Simulation summary

When rhombohedral Ge1 Si6 Sn3 (space group R3m) is calculated with PET-MAD-S 1.6 (machine-learned potential), the frequency of the lowest Γ-point optical mode (negative values denote imaginary frequencies) is 40.71 cm^-1. We ran MACE-MPA-0 (machine-learned potential) on rhombohedral Ge9 Pb1 (space group R3m) and found that its frequency of the lowest Γ-point optical mode (negative values denote imaginary frequencies) is 32.44 cm^-1. When hexagonal Ba1 Mo1 S3 (space group P6_3/mmc) is calculated with PET-OMat-S (machine-learned potential), the frequency of the lowest Γ-point optical mode (negative values denote imaginary frequencies) is -57.33 cm^-1. When 2H-tungsten diselenide (at a pressure of 2 GPa) is calculated with PBE+D3(BJ), the frequency of the lowest Γ-point optical mode (negative values denote imaginary frequencies) is 31.79 cm^-1 and the mean clamped-ion dielectric constant is 13.63. We ran MACE-MPA-0 (machine-learned potential) on Ga2AlAs3 (space group Cm) and found that its frequency of the lowest Γ-point optical mode (negative values denote imaginary frequencies) is 56.83 cm^-1. In experiments on GeO2 (P42/mnm), the electronic permittivity is 4.1 (in the basal plane). In experiments on GeO2 (amorphous), the refractive index is 1.603 (at 656 nm). When orthorhombic germanium dioxide (GeO2) (space group C222_1) is calculated with GGA-PBEsol, the frequency of the lowest Γ-point optical mode (negative values denote imaginary frequencies) is -67.26 cm^-1, the mean clamped-ion dielectric constant is 2.770 and the directionally averaged long-wavelength refractive index is 1.664. We ran SevenNet-0 (machine-learned potential) on LaBiAl2O6 (space group P4/mmm) and found that its frequency of the lowest Γ-point optical mode (negative values denote imaginary frequencies) is -137.8 cm^-1. When trigonal Mg4 S1 Se1 Te2 (space group P3m1) is calculated with MACE-MPA-0 (machine-learned potential), the frequency of the lowest Γ-point optical mode (negative values denote imaginary frequencies) is 31.04 cm^-1. When Al5PAs4 (space group I-4) is calculated with MACE-MPA-0 (machine-learned potential), the frequency of the lowest Γ-point optical mode (negative values denote imaginary frequencies) is 117.3 cm^-1. We ran rigid-ion Morse (force field) on tetragonal SrTiO3 (space group I4/mcm) (+0.75% biaxial strain in the (001) plane) (remark: doubtful: this method may have relaxed the cell to another structure than the given one) and found that its frequency of the lowest Γ-point optical mode (negative values denote imaginary frequencies) is 165.7 cm^-1. When rhombohedral Al1 B2 In1 N4 (space group R3m) is calculated with GGA-PBEsol, the frequency of the lowest Γ-point optical mode (negative values denote imaginary frequencies) is 91.81 cm^-1. When tetragonal S1 Te1 Zn2 (space group P-4m2) is calculated with PET-OMat-S (machine-learned potential), the frequency of the lowest Γ-point optical mode (negative values denote imaginary frequencies) is 63.80 cm^-1. When trigonal S6 Ti1 Zr2 (space group P-3m1) is calculated with MACE-MPA-0 (machine-learned potential), the frequency of the lowest Γ-point optical mode (negative values denote imaginary frequencies) is 27.64 cm^-1. When rhombohedral sodium bifluoride (NaHF2) (space group R-3m) (uniaxial [0001] strain of -3.6%) is calculated with PBE+D3(BJ) (remark: doubtful), the frequency of the lowest Γ-point optical mode (negative values denote imaginary frequencies) is 156.6 cm^-1. We ran PBE+D3(BJ) on ZrTiN2I2 (space group Pmm2) and found that its frequency of the lowest Γ-point optical mode (negative values denote imaginary frequencies) is 39.74 cm^-1. When hcp yttrium (space group P6_3/mmc) (+1.5% [11-20] uniaxial strain, lateral dimensions fixed) is calculated with DFT-LDA, the frequency of the lowest Γ-point optical mode (negative values denote imaginary frequencies) is 87.25 cm^-1. We ran PET-OMAD-S (machine-learned potential) on cubic strontium hafnate (space group Pm-3m) and found that its frequency of the lowest Γ-point optical mode (negative values denote imaginary frequencies) is -49.54 cm^-1. When B2 MgAg (space group Pm-3m) (-0.75% (111) biaxial strain) is calculated with GGA-PBEsol, the frequency of the lowest Γ-point optical mode (negative values denote imaginary frequencies) is 208.2 cm^-1. We ran r²SCAN on In2AlAs3 (space group P3m1) and found that its frequency of the lowest Γ-point optical mode (negative values denote imaginary frequencies) is 31.12 cm^-1. We ran PET-OMat-S (machine-learned potential) on rhombohedral Ag1 Co4 Pd1 Sn2 (space group R3m) and found that its frequency of the lowest Γ-point optical mode (negative values denote imaginary frequencies) is -54.08 cm^-1. We ran PET-OMat-S (machine-learned potential) on hcp ruthenium (-0.5% (0001) biaxial strain) and found that its frequency of the lowest Γ-point optical mode (negative values denote imaginary frequencies) is 188.1 cm^-1. We ran DFT-LDA on CsCdF3 (space group Pm-3m) (on the lattice of CsMgF3) and found that its frequency of the lowest Γ-point optical mode (negative values denote imaginary frequencies) is -74.06 cm^-1, its mean clamped-ion dielectric constant is 2.936, its directionally averaged long-wavelength refractive index is 1.713 and its signed birefringence (nε − nω) is 0.000. We ran GGA-PBEsol on tetragonal Cd1 O2 Zn1 (space group P-4m2) (+2.4% (001) biaxial strain, out-of-plane dimension fixed) and found that its frequency of the lowest Γ-point optical mode (negative values denote imaginary frequencies) is 101.4 cm^-1. We ran PET-OMAD-S (machine-learned potential) on trigonal Mo3 N5 Ta1 W1 (space group P3m1) and found that its frequency of the lowest Γ-point optical mode (negative values denote imaginary frequencies) is 66.98 cm^-1. When SiSn (space group Fm-3m) (+1.5% biaxial strain in the (001) plane) is calculated with MACE-MPA-0 (machine-learned potential), the frequency of the lowest Γ-point optical mode (negative values denote imaginary frequencies) is 146.5 cm^-1. When rhombohedral Ga1 O6 V3 (space group R3) is calculated with MACE-MPA-0 (machine-learned potential) (remark: doubtful), the frequency of the lowest Γ-point optical mode (negative values denote imaginary frequencies) is 42.45 cm^-1. When AlB2-type scandium diboride (space group P6/mmm) (uniaxial [1-100] strain of -1%) is calculated with GGA-PBE, the frequency of the lowest Γ-point optical mode (negative values denote imaginary frequencies) is 413.9 cm^-1. When tetragonal Al1 Cu1 (space group P4/mmm) is calculated with GGA-PBEsol, the frequency of the lowest Γ-point optical mode (negative values denote imaginary frequencies) is 237.3 cm^-1. When trigonal Cd1 Se1 Te1 Zn1 (space group P3m1) (-1% (0001) biaxial strain) is calculated with Stillinger-Weber (force field), the frequency of the lowest Γ-point optical mode (negative values denote imaginary frequencies) is 69.08 cm^-1. We ran PET-OMat-S (machine-learned potential) on tetragonal In2 P1 Sb1 (space group P-4m2) and found that its frequency of the lowest Γ-point optical mode (negative values denote imaginary frequencies) is 51.14 cm^-1. We ran GGA-PBEsol on tetragonal lithium scandate (LiScO2) (space group P4_12_12) and found that its frequency of the lowest Γ-point optical mode (negative values denote imaginary frequencies) is 80.08 cm^-1. We ran MACE-MPA-0 (machine-learned potential) on rhombohedral Mg5 Se1 Te4 (space group R3m) and found that its frequency of the lowest Γ-point optical mode (negative values denote imaginary frequencies) is 25.16 cm^-1.